DFT results

1. CuIrO2 (P2/m): DFT (r2SCAN) volume 11.4 Å³ per atom
2. Y5B2 (Pmm2): DFT (r2SCAN) volume 25.1 Å³ per atom
3. gallium orthophosphate (GaPO4) (P-43m): DFT (r2SCAN) volume 9.8 Å³ per atom [measured: GaPO4 (P3121): volume 12.74 Å³/atom (293 K, diffraction)]
4. PtInS4 (R-3m): r2SCAN+rVV10 volume 20.4 Å³ per atom